Computed values

[LDA (VWN)] γ-TiAl [P4/mmm], +4.5% shear strain between [110] and [001]: density of states within about 0.2 eV of the Fermi level = 0.942 states/eV per atom, mean Fermi velocity = 3.573 10⁵ m/s
[mBJ] rhombohedral Tl3SeO3F3 [R3m]: median energy of the optical transitions = 7.469 eV
[PBEsol] cubic CaHfPb2O6 [F-43m] (remark: doubtful: two programs disagree under PBEsol): volume = 14.2 Å³/atom
[rMS-RPBEl] rhombohedral NaTbTe2 [R-3m] (remark: doubtful: the cells may be in different spin or electronic states, so their differences needn't come from the stated change): formation energy = -1.34 eV/atom
[MEAM (force field)] Co3Pd5 [P4/mmm]: elastic constant C44 = 125.1 GPa, Poisson's ratio (Hill average) = 0.321, longitudinal speed of sound in a polycrystal = 6.032 km/s, transverse speed of sound in a polycrystal = 3.099 km/s, elastic Debye temperature = 435.3 K
[LDA] VCuCd2 [P4/mmm], on the lattice of VCuGa2: magnetic moment = 0.00 μB/atom
[HSE06] orthorhombic UCo2Si2 [Fmmm] (remark: doubtful: the run may have ended in a false, metastable or unconverged electronic or spin state): density of states within about 0.4 eV of the Fermi level = 0.356 states/eV per atom, largest spin moment on one atom = 1.961 μB
[rVV10] triclinic C10H6F6N2O2 [P-1]: volume = 9.9 Å³/atom [expt.: volume = 10.64 Å³/atom (294 K, diffraction)]
[PET-OMAD-S (machine-learned potential)] InGa3PAs2Sb [P1]: formation energy = -0.23 eV/atom
[LDA] rhombohedral TiNbMo2O6 [R3]: magnetic moment = 0.11 μB/atom
[r2SCAN+SOC] tetragonal WIn8 [I4/mmm] (remark: doubtful: it includes the strain energy of another functional's geometry): formation energy = 0.33 eV/atom
[HSE06] monoclinic ZnSb2O6 [C2/m], at p = 20 GPa: electron effective mass = 0.29 m_e
[r2SCAN] SrCu2GeSe4 [I-42m]: formation energy = -0.77 eV/atom
[r2SCAN] tetragonal BeHgSnSe4 [I-4]: electron effective mass = 0.13 m_e
[HSE06+BSE] triclinic C6H12N2O4 [P-1]: binding energy of the lowest direct exciton = 2.861 eV, energy of the lowest bright exciton = 3.932 eV, onset of strong absorption (10 per μm) = 3.921 eV
[PBEsol] cubic Sr4Ga6O12S [I-43m], +1.5% (001) biaxial strain: energy relative to the unstrained cell = 1.681 meV/atom, mean in-plane stress, positive in tension = 1.029 GPa
[AM05] davemaoite (CaSiO3) [Pm-3m], at p = 3 GPa: hole mass (harmonic mean over directions) = 0.866 m_e
[HISS] monoclinic La3Cu2Zn4 [C2/m]: calculated band gap = 0.00 eV
[PBEsol] KAuSe [Cmcm]: volume = 29.0 Å³/atom [expt.: volume = 29.27 Å³/atom (diffraction)]
[HSE06] trigonal ordered Na0.5K2.5P [P3m1]: volume = 33.7 Å³/atom
[PBEsol] tetragonal Cs2InH5 [P4/mmm]: formation energy = -0.14 eV/atom
[LDA] rock-salt ZnS [Fm-3m], starting from the R-3m structure: volume = 15.2 Å³/atom [expt.: ZnS (16-layer polytype, P63mc): volume = 19.78 Å³/atom (diffraction)]
[PBEsol] L12 Fe3Ga, uniaxial [111] strain of -1.5%: volume = 11.5 Å³/atom [expt.: unstrained Fe3Ga (Pm-3m): volume = 12.45 Å³/atom (diffraction)]
[SevenNet-l3i5 (machine-learned potential)] rhombohedral NaLiHfTeO6 [R3] (remark: without LO-TO splitting): highest zone-center phonon = 678 cm-1
[MS-PBEl] hexagonal Pt3Ge [P6_3/mmc] (remark: doubtful: it includes the strain energy of another functional's geometry): formation energy = -0.15 eV/atom
[r2SCAN] trigonal K2CaMnV2O8 [P-3m1]: volume = 13.8 Å³/atom
[PBEsol] tetragonal PbZn4S3Se2 [I-4m2] (remark: without LO-TO splitting): highest zone-center phonon = 309 cm-1
[M05] monoclinic Rb2PbCd2Se4 [C2/m]: calculated smallest direct gap = 3.416 eV, median energy of the optical transitions = 6.197 eV
[r2SCAN] orthorhombic ordered Si1.5Ge0.5C [Cmc2_1], uniaxial [100] strain of +0.5%: hole mass (harmonic mean over directions) = 0.595 m_e, energy relative to the unstrained cell = 0.328 meV/atom, uniaxial stress, positive in tension = 1.645 GPa
[PET-MAD-S 1.6 (machine-learned potential)] trigonal Ag2TcF6 [P-3m1] (remark: without LO-TO splitting): highest zone-center phonon = 593 cm-1
[SevenNet-l3i5 (machine-learned potential)] orthorhombic MnNi3Te2Se2 [Cmm2]: shear modulus (Hill average) = 13.99 GPa, Young's modulus (Hill average) = 38.86 GPa, Poisson's ratio (Hill average) = 0.389, longitudinal speed of sound in a polycrystal = 3.419 km/s, transverse speed of sound in a polycrystal = 1.458 km/s, elastic Debye temperature = 179.8 K
[PET-OMAD-S (machine-learned potential)] Ag8Ge [I4/mmm]: lowest optical phonon at the zone centre (negative if imaginary) = 81.83 cm⁻¹